Simulation summary

We ran EAM (force field) on TiMo3Fe8 (P3m1) (remark: without LO-TO splitting) and found that its top zone-centre optical mode is 419 cm-1. When Sr3CaSe4 (Cmmm) (-1.6% biaxial strain in the (001) plane) is calculated with GGA-PBE (remark: without LO-TO splitting), the top zone-centre optical mode is 195 cm-1. When β-TaNO (P21/c) is calculated with SevenNet-0 (machine-learned potential) (remark: without LO-TO splitting), the top zone-centre optical mode is 730 cm-1. In experiments on it, the highest zone-centre phonon is 835 cm⁻¹ (powder, Raman at ambient conditions). We ran MACE-MPA-0 (machine-learned potential) on Hf2Si3C5 (R3m) (remark: without LO-TO splitting) and found that its top zone-centre optical mode is 776 cm-1. When Ca2AuAs (Fm-3m) (+3% biaxial strain in the (110) plane, other dimensions held) is calculated with CHGNet 0.3.0 (machine-learned potential) (remark: without LO-TO splitting), the top zone-centre optical mode is 129 cm-1. When an atomically thin sheet of GeF₄ is calculated with PET-OMat-S (machine-learned potential) (remark: without LO-TO splitting), the top zone-centre optical mode is 783 cm-1. We ran DFT-LDA on Sn₂PbSi₅ (P4̄2m, tetragonal) (remark: without LO-TO splitting) and found that its top zone-centre optical mode is 433 cm-1. When Mg₃SeTe₂ (I4̄m2, tetragonal) is calculated with SevenNet-0 (machine-learned potential) (remark: without LO-TO splitting), the top zone-centre optical mode is 273 cm-1. We ran GGA-PBE on ScPb₂SbO₆ (Fm3̄m, cubic) (remark: without LO-TO splitting) and found that its top zone-centre optical mode is 732 cm-1. When cubic CdS (F4̄3m, cubic) is calculated with PBEsol+U (remark: without LO-TO splitting), the top zone-centre optical mode is 232 cm-1. When CdS (F-43m) is measured, the highest zone-centre phonon is 246 cm⁻¹ (film, 4.1 nm, 100 K, in situ resonant Raman). We ran SevenNet-l3i5 (machine-learned potential) on SrCaFe₂O₆ (P4/mmm, tetragonal) (remark: without LO-TO splitting) and found that its top zone-centre optical mode is 497 cm-1. We ran GGA-PBE on LiCrAsCl (P3m1, trigonal) (remark: without LO-TO splitting) and found that its top zone-centre optical mode is 318 cm-1. When ScInO3 (P63/mmc) is calculated with MACE-MPA-0 (machine-learned potential) (remark: without LO-TO splitting), the top zone-centre optical mode is 567 cm-1. We ran PET-OMat-S+D3(BJ) (machine-learned potential) on HfZrS₂Se₂ (Pm, monoclinic) (+2.4% uniaxial strain along [010], other dimensions held) (remark: without LO-TO splitting) and found that its top zone-centre optical mode is 300 cm-1. When h-MgO (P63/mmc) is calculated with rigid-ion Morse (force field) (remark: without LO-TO splitting), the top zone-centre optical mode is 616 cm-1. Measurements on MgO (rocksalt, Fm-3m) find a highest zone-centre phonon of 396 cm⁻¹ (single crystal, 300 K, infrared spectroscopic ellipsometry). We ran PET-OMat-S (machine-learned potential) on InGaPSb (P3m1) (remark: without LO-TO splitting) and found that its top zone-centre optical mode is 292 cm-1. We ran SevenNet-0 (machine-learned potential) on GaAlNAs (P3m1) (+2% biaxial strain in the (0001) plane) (remark: without LO-TO splitting) and found that its top zone-centre optical mode is 607 cm-1. We ran r2SCAN meta-GGA on Ga₂PAs (P4̄m2, tetragonal) (+1% biaxial strain in the (100) plane) (remark: without LO-TO splitting) and found that its top zone-centre optical mode is 361 cm-1. We ran PET-MAD-S 1.6+D3(BJ) (machine-learned potential) on CdTeMoO6 (P-421m) (+2% biaxial strain in the (001) plane) (remark: without LO-TO splitting) and found that its top zone-centre optical mode is 940 cm-1. When AuC₆ (P6/mmm, hexagonal) is calculated with GFN1-xTB (tight binding) (remark: doubtful: it relaxed to a cell whose proportions differ from the given one's by over 8%; without LO-TO splitting), the top zone-centre optical mode is 1494 cm-1. When SrPbTi₂O₆ (Pmm2, orthorhombic) is calculated with GGA-PBEsol (remark: without LO-TO splitting), the top zone-centre optical mode is 718 cm-1. When In₂AlSb₃ (I4̄m2, tetragonal) is calculated with PET-OMat-S (machine-learned potential) (remark: without LO-TO splitting), the top zone-centre optical mode is 293 cm-1. When Hg₃Zn₂Se₂Te₃ (R3m, rhombohedral) is calculated with GGA-PBE (remark: without LO-TO splitting), the top zone-centre optical mode is 201 cm-1. When matlockite (PbFCl) (P4/nmm) is calculated with SevenNet-l3i5 (machine-learned potential) (remark: without LO-TO splitting), the top zone-centre optical mode is 261 cm-1.